Computed values

At the GGA-PBEsol level, Cr2TaWN4 (space group P3m1) (remark: doubtful: the average over energy may be far from the value at the Fermi level itself, and can even change the other way) shows a density of electronic states g(E) within roughly 0.2 eV on either side of the Fermi level of 0.450 states/eV per atom.

At the GW (G₀W₀@PBEsol) level, orthorhombic TiGe (space group Cmmm, orthorhombic) shows a density of electronic states g(E) within roughly 0.2 eV on either side of the Fermi level of 0.501 states/eV per atom and a mean carrier speed at the Fermi energy of 4.050 10⁵ m/s.

At the r2SCAN meta-GGA level, LaZn2GeC (space group Cmcm) (+1.6% biaxial strain in the (001) plane) shows a density of electronic states g(E) within roughly 0.2 eV on either side of the Fermi level of 0.407 states/eV per atom, an energy relative to the unstrained structure of 4.418 meV/atom and a mean in-plane stress (negative in compression) of 2.451 GPa.

At the r2SCAN meta-GGA level, orthorhombic Sn3CuO4 (space group Amm2, orthorhombic) shows a density of electronic states g(E) within roughly 0.2 eV on either side of the Fermi level of 0.218 states/eV per atom.

At the BEEF-vdW level, tetragonal NbNi8 (space group I4/mmm, tetragonal) ((100) biaxial strain, ε = +1.5%) shows a density of electronic states g(E) within roughly 0.2 eV on either side of the Fermi level of 1.239 states/eV per atom, a spin polarisation in the vicinity of the Fermi level of -28.86 % and a highest spin magnetic moment among all atomic sites of 0.173 μ_B.

According to MS2, tetragonal molybdenum digermanide ((100) biaxial strain, ε = -2.4%) has a density of electronic states g(E) within roughly 0.2 eV on either side of the Fermi level of 0.143 states/eV per atom.

At the r2SCAN+SOC level, tetragonal La2Ir4GaGe3 (space group P-4m2, tetragonal) shows a density of electronic states g(E) within roughly 0.2 eV on either side of the Fermi level of 0.543 states/eV per atom.

According to r2SCAN meta-GGA, monoclinic Ru4NiGe5 (space group C2/m, monoclinic) has a density of electronic states g(E) within roughly 0.2 eV on either side of the Fermi level of 0.618 states/eV per atom.

According to r2SCAN meta-GGA, tetragonal Ti2Rh (space group I4/mmm, tetragonal) ([001] axis strained uniaxially by +3%) has a density of electronic states g(E) within roughly 0.2 eV on either side of the Fermi level of 0.430 states/eV per atom, a mean carrier speed at the Fermi energy of 4.469 10⁵ m/s, an energy relative to the unstrained structure of 7.054 meV/atom and a uniaxial stress (tension positive) of 4.870 GPa.

According to PBEsol+SOC, tetragonal PrRhNiGeSb (space group P4/nmm, tetragonal) (in the PrRhNiSnSb lattice) has a density of electronic states g(E) within roughly 0.2 eV on either side of the Fermi level of 2.125 states/eV per atom, a highest spin magnetic moment among all atomic sites of 1.950 μ_B and a maximum absolute m_orb over all atomic sites of 1.746 μ_B.

At the r2SCAN+rVV10 level, hexagonal ZrNi2Ge (space group P63/mmc, hexagonal) shows a density of electronic states g(E) within roughly 0.2 eV on either side of the Fermi level of 0.704 states/eV per atom.

At the WC level, tetragonal HfPd8 (space group I4/mmm, tetragonal) (uniaxial ε_[001] = +3%, ε⊥ = 0) shows a density of electronic states g(E) within roughly 0.2 eV on either side of the Fermi level of 0.993 states/eV per atom.

According to GGA-PBEsol, tetragonal FeRh3Ni3 (space group I4mm, tetragonal) has a density of electronic states g(E) within roughly 0.2 eV on either side of the Fermi level of 1.542 states/eV per atom, a spin polarisation in the vicinity of the Fermi level of -13.02 % and a highest spin magnetic moment among all atomic sites of 2.559 μ_B.

According to WC, tetragonal Lu3PtAu2 (space group P4/mmm, tetragonal) has a density of electronic states g(E) within roughly 0.2 eV on either side of the Fermi level of 0.540 states/eV per atom.

According to AM05, monoclinic Hf3Ta2Co2 (space group C2/m, monoclinic) (at 4 GPa) has a density of electronic states g(E) within roughly 0.2 eV on either side of the Fermi level of 0.802 states/eV per atom.

At the r2SCAN meta-GGA level, tetragonal ScTaRuIn (space group P4mm, tetragonal) (in the ScZrRuIn lattice) shows a density of electronic states g(E) within roughly 0.2 eV on either side of the Fermi level of 1.029 states/eV per atom and a mean carrier speed at the Fermi energy of 2.108 10⁵ m/s.

At the WC level, W2RuPt2Si4 (space group P3m1) shows a density of electronic states g(E) within roughly 0.2 eV on either side of the Fermi level of 0.413 states/eV per atom.

At the v2-sregTM level, cubic Fe7Al (space group Fm-3m, cubic) shows a density of electronic states g(E) within roughly 0.2 eV on either side of the Fermi level of 0.893 states/eV per atom, a spin polarisation in the vicinity of the Fermi level of -45.43 % and a highest spin magnetic moment among all atomic sites of 2.412 μ_B.

At the r2SCAN meta-GGA level, tetragonal TiRhAgAl (space group I-4m2, tetragonal) (in the TiCoAgAl lattice) shows a density of electronic states g(E) within roughly 0.2 eV on either side of the Fermi level of 0.766 states/eV per atom and a mean carrier speed at the Fermi energy of 2.811 10⁵ m/s.

According to r2SCAN meta-GGA, tetragonal AgCu5P (space group P4/mmm, tetragonal) ((100) biaxial strain, ε∥ = +2.4%, ε⊥ = 0) has a density of electronic states g(E) within roughly 0.2 eV on either side of the Fermi level of 0.327 states/eV per atom, an energy relative to the unstrained structure of 11.90 meV/atom and a mean in-plane stress (negative in compression) of 6.211 GPa.

At the HSE06 hybrid DFT level, tetragonal PSeO (space group I4/mmm, tetragonal) shows a density of electronic states g(E) within roughly 0.2 eV on either side of the Fermi level of 0.074 states/eV per atom.

According to GGA-PBEsol, monoclinic Pt2Ni2GeSi3 (space group Pm, monoclinic) has a density of electronic states g(E) within roughly 0.2 eV on either side of the Fermi level of 0.262 states/eV per atom.

At the GGA-PBEsol level, tetragonal Cr2Mn3Al (space group P4/mmm, tetragonal) ((100) biaxial strain, ε = -0.75%) shows a density of electronic states g(E) within roughly 0.2 eV on either side of the Fermi level of 0.693 states/eV per atom, an energy relative to the unstrained structure of 2.024 meV/atom and a mean in-plane stress (negative in compression) of -3.775 GPa.

At the r2SCAN meta-GGA level, hexagonal UIrAl (space group P-62m, hexagonal) shows a density of electronic states g(E) within roughly 0.2 eV on either side of the Fermi level of 0.809 states/eV per atom, a spin polarisation in the vicinity of the Fermi level of 30.67 % and a highest spin magnetic moment among all atomic sites of 1.986 μ_B. When it is measured, the ordered moment is 0.93 μB (for U, neutron diffraction).